Computed values

Q: What does PET-OMat-S (machine-learned potential) give for wurtzite CdTe (P6_3mc) (+1.5% biaxial strain in the (11-20) plane)?
A: The energy relative to the unstrained cell is 2.741 meV/atom and the mean in-plane stress, positive in tension is 0.809 GPa.

When unstrained CdGeAs2 (I-42d) is measured, the highest zone-centre phonon is 273.7 cm⁻¹ (room-temperature micro-Raman).
Q: What does GAM give for chalcopyrite CdGeAs2 (I-42d) (+3% uniaxial strain along [110], other dimensions held) (remark: without LO-TO splitting)?
A: The highest zone-center phonon frequency is 230 cm-1.